Computed values

- trigonal CaSiTeO6 (#149): r2SCAN+rVV10 heat of formation -2.37 eV atom⁻¹
- Zn (P63/mmc), face: (0 0 1): r2SCAN+rVV10 (remark: with most of the surface rearranged) {0001} Wulff area fraction 36 %
- YIn2(BO3)3 (P-3c1): DFT-HSE06 heat of formation -2.50 eV atom⁻¹
- orthorhombic IrSiP (#31), elements: metals: DFT-r2SCAN lowest antisite pair formation energy 4.32 eV
- rhombohedral Th2C (#166): r2SCAN+D4 net magnetic moment μ 0.05 Bohr magnetons per atom
- orthorhombic CsTbHgSe3 (#63): r2SCAN+rVV10 lowest antisite pair formation energy 1.95 eV
- Ca4PrTb3Al4Te16 (P1): DFT-HSE06 (remark: 4f levels left out) calculated VBM–CBM gap 1.90 eV
- Sr8Bi3SbTe2 (C2), neutral Te vacancy: r2SCAN+rVV10 net moment change per monovacancy (ΔM_vac) 0.00 Bohr magnetons
- orthorhombic BaZnO2 (#63), (1 3 0)-oriented surface: DFT-r2SCAN (remark: on (130), next to O and Zn) dissociative chemisorption energy of H2 with fragments on neighbouring sites at the r²SCAN level -0.78 eV
- cubic Y2Si2O7 (#227): DFT-r2SCAN calculated VBM–CBM gap 5.54 eV
- LuAlO3 perovskite: HSEsol heat of formation -3.56 eV atom⁻¹
- trigonal Mg2Zn (#147), (11-24)-oriented surface: DFT-r2SCAN E_vac − EF 3.88 eV
- hexagonal Mo5P6 (#187): DFT-r2SCAN Wulff shape elongation 1, flatness of the Wulff construction 1.35, relative area of the most exposed facet family in the Wulff construction 37 %, mean specific surface energy of the Wulff polyhedron 1.95 J m⁻², formation energy at a particle size of 5 nm -0.419 eV atom⁻¹, sphericity Ψ of the equilibrium particle shape 0.91
- rhombohedral Ag2InO2 (#166): DFT-r2SCAN net magnetic moment μ 0.00 Bohr magnetons per atom
- alpha-SnO (#129): DFT-r2SCAN heat of formation -1.36 eV atom⁻¹; vs experimental value: formation enthalpy -285.8 kJ/mol (298 K, Barin thermochemical tables)
- Gd2MgHfO6 (P21/c): HSE06, on the structure from r2SCAN, of the electrons alone, at long wavelengths birefringence 0.052
- Ag8Ru8O27 (R3m): DFT-r2SCAN mass per unit volume 6.77 g/cm3, formation energy with respect to competing phases 28 meV per atom, atomization energy per atom 4.21 eV atom⁻¹, DOS(EF) 0.19 per eV per atom
- rhombohedral Sr3Zn2As2Se2 (#166): r2SCAN+rVV10 bulk modulus K 55 GPa
- tetragonal Y2O2Se (#139): r2SCAN+rVV10 shear modulus μ 33 GPa, Young's modulus of elasticity 89 GPa
- beta-TaON (#14): DFT-HSE06 calculated minimum vertical gap between the valence and conduction bands 3.37 eV; vs experimental value: smallest direct gap 2.67 eV (powder, optical)
- brownmillerite Sr2In2O5 (#46): DFT-HSE06 calculated minimum vertical gap between the valence and conduction bands 2.31 eV
- rhombohedral NiV3O6 (#146), (10-17)-oriented surface: DFT-r2SCAN surface energy σ 1.31 J m⁻²
- AgBi5Nb4O18 (Pmc21): DFT-HSE06 heat of formation -1.92 eV atom⁻¹
- hexagonal CsInB2N2 (#187): r2SCAN+rVV10 Debye sound velocity 1.00 km/s, maximum sound velocity over all directions 8.40 km/s, minimum sound velocity over all directions 0.42 km/s, characteristic acoustic impedance of the polycrystalline material 17.4 MRayl, κ_min (Cahill, 300 K) 0.66 W m⁻¹ K⁻¹
- ZrCu2Cd (Fm-3m), face: (1 0 0): a learned potential, on slabs that it relaxed and DFT didn't Wulff-averaged surface energy from slabs optimized by a machine learning interatomic potential without DFT relaxation 2.01 J m⁻², fractional contribution of the dominant facet family to the Wulff surface area, using MLFF-relaxed rather than DFT-relaxed slabs 38 %, equilibrium morphology flatness from MLFF-optimised slabs without DFT re-optimisation 1, elongation of the equilibrium crystal shape from slabs relaxed with a machine-learned potential rather than DFT 1, ECS sphericity from MLFF-relaxed slabs without DFT relaxation 0.98, proportion of the equilibrium habit covered by {100} faces, based on MLP-relaxed slabs without DFT re-relaxation 7 %
- tetragonal Sc2WO6 (#136): DFT-r2SCAN heat of formation -3.20 eV atom⁻¹
- trigonal Ag2Ti4O9 (#165): DFT-PBEsol shear modulus μ 25 GPa, Young's modulus of elasticity 72 GPa
- hexagonal Hf6OsTe2 (#189): DFT-r2SCAN shear modulus μ 64 GPa, Young's modulus of elasticity 167 GPa
- monoclinic ZnTiN2 (#4): an optimally tuned hybrid with spin-orbit coupling calculated VBM–CBM gap 2.61 eV
- trigonal Sr3HfTiGeO9 (#156), (01-11)-oriented surface: DFT-r2SCAN surface energy σ 1.26 J m⁻²
- orthorhombic TaIr2 (#65): DFT-r2SCAN rms Fermi velocity 4.35 10⁵ m/s, plasma frequency along the a axis 2.66 eV, unscreened plasma frequency along b 4.47 eV, ωp,c 3.79 eV
- rhombohedral K5CuSb2 (#166), (10-11)-oriented surface: HSE06, as a correction to r2SCAN+rVV10 IP (HSE06, most stable facet) 2.23 eV, electron affinity (EA) from the HSE06 hybrid functional 0.73 eV